| Formula | Symmetry | Case | Theory | Remark | Result | measured |
|---|---|---|---|---|---|---|
| Sb2Te3 | Pnma | - | optB88-vdW | doubtful: it includes the strain energy of another functional's geometry | formation energy 0.0 eV per atom | Sb2Te3 (rhombohedral, R-3m): formation enthalpy -56.5 kJ/mol (298 K) |
| AlBr4Li | P-4m2 | - | GW (G0W0@LDA) | - | calculated band gap 1.6 eV | - |
| Ba3O9Pb2Ta | P4/mmm | - | SevenNet-l3i5 (machine-learned potential) | - | bulk modulus 106 GPa | - |
| Ge2NiSi2Zr | F222 | - | LDA | - | formation energy -0.2 eV per atom | - |
| As4Ga5Sb | Imm2 | - | PBE+D3 | - | calculated smallest direct gap 0.237 eV | - |
| AgAs4Sn2Tl | I-4 | at p = 3 GPa | PBE | - | lattice constant a 6.099 Å; lattice constant c 11.98 Å; density 6.330 g/cm³; mean distance to the nearest neighbour 2.584 Å; mean distance from the Ag site to its 4 nearest neighbours 2.541 Å | - |
| Cd3MgSeTe4Zn | C222 | - | PET-OMat-S (machine-learned potential) | - | formation energy -0.6 eV per atom | - |
| LuY | P-6m2 | - | PBE | - | density of states within about 0.2 eV of the Fermi level 1.846 states/eV per atom; mean Fermi velocity 2.731 10⁵ m/s | - |
| FeTe | P6_3/mmc | in the unit cell of MnTe | AM05 | - | density of states within about 0.2 eV of the Fermi level 1.873 states/eV per atom; largest spin moment on one atom 3.091 μB | unstrained FeTe (P4/nmm): ordered moment 2 μB (for Fe, approximate value, slight excess Fe, neutron diffraction) |
| Ge2O8SiSn | Immm | uniaxially strained by +4.5% along [001] | PBE | - | calculated band gap 1.9 eV | - |
| Cd5S2SeTe2 | I-4m2 | uniaxially strained by -1.2% along [001] | SevenNet-l3i5 (machine-learned potential) | - | volume 31 Å³ per atom | - |
| Ga2S2Se | P-3m1 | in the unit cell of Al2S2Se | PBE+D3(BJ) | - | density of states within about 0.2 eV of the Fermi level 0.399 states/eV per atom | - |
| NNi4 | P-43m | - | revPBE | - | calculated band gap 0.0 eV | - |
| Cr2KLaO6 | P4/mmm | at p = 4 GPa | PBE | - | volume 11 Å³ per atom | - |
| FeNiPdPt | Pmm2 | - | MACE-MPA-0 (machine-learned potential) | - | lowest optical phonon at the zone centre (negative if imaginary) 73.00 cm⁻¹ | - |
| C3HfV4 | P6_3/mmc | uniaxially strained by +1% along [0001] | PET-MAD-S 1.6 (machine-learned potential) | - | volume 11 Å³ per atom | - |
| K2Mn3O5Rb2 | P-1 | - | PBE+U | - | formation energy -1.7 eV per atom | - |
| Zr2NbN3 | I4/mmm | +1.5% uniaxial strain along [001], other dimensions held | vdW-DF2 | - | density of states within about 0.2 eV of the Fermi level 0.412 states/eV per atom | - |
| beta-NOTa | P2_1/c | uniaxially strained by +2% along [100] | PBE | - | longest distance from O to its first shell of neighbours 2.157 Å; mean transverse strain -0.509 % | - |
| GeS4Sb2 | I-4m2 | - | PBE | - | volume 23 Å³ per atom | - |
| MoP | P-6m2 | +2.4% biaxial strain in the (0001) plane, other dimensions held | PBEsol | - | mean distance to the nearest neighbour 2.473 Å; shortest distance from P to its first shell of neighbours 2.473 Å; longest distance from P to its first shell of neighbours 2.473 Å | - |
| MoO10V2W | - | sheet | HSEsol | - | largest spin moment on one atom 1.029 μB | - |
| GaIn3Se4 | I-42m | - | PBEsol | without LO-TO splitting | highest zone-center phonon frequency 248 cm⁻¹ | - |
| GeSi3 | P3m1 | - | GFN1-xTB (tight binding) | without LO-TO splitting | highest zone-center phonon frequency 445 cm⁻¹ | Si0.75Ge0.25 (diamond-type random alloy, Fd-3m): highest zone-centre phonon 502 cm⁻¹ (film, 300 K, Raman scattering) |
| SiGe | P-6m2 | -1% uniaxial strain along [11-20] | PBEsol | - | lowest optical phonon at the zone centre (negative if imaginary) 67.63 cm⁻¹ | - |
| CuAu-ordered AlGaN2 | - | shear strain of +4.5% between the [110] and [001] directions | WC | - | calculated smallest direct gap 2.655 eV | - |
| Sb2FeGaO6 | R3 | -3% biaxial strain in the (0001) plane | PBE | - | volume 13 Å³ per atom | - |
| B4Cr4FeMn | P4/m | uniaxial [001] strain of +1.5%, laterally clamped | PBEsol | - | net magnetic moment 0.3 μB per atom | - |
| PtS5SeSn2 | Cm | +2% (100) biaxial strain | PBE+D3(BJ) | - | longest distance from S to its first shell of neighbours 2.625 Å; strain normal to the (100) plane -0.740 % | - |
| As2Pd | C2/c | - | optB88-vdW | - | hole mass (harmonic mean over directions) 0.195 m_e | - |
| Ni2SO | P4/mmm | - | PET-MAD-S 1.6 (machine-learned potential) | - | shear modulus (Hill average) 53.29 GPa; Young's modulus (Hill average) 144.5 GPa; elastic constant C11 230.5 GPa; elastic constant C12 141.2 GPa; elastic constant C13 114.9 GPa; elastic constant C33 298.5 GPa | - |
| AlInO5Zn2 | P6_3/mmc | +2% biaxial strain in (0001), no Poisson relaxation | r2SCAN | - | energy relative to the unstrained cell 10.60 meV/atom; mean in-plane stress, positive in tension 7.141 GPa | - |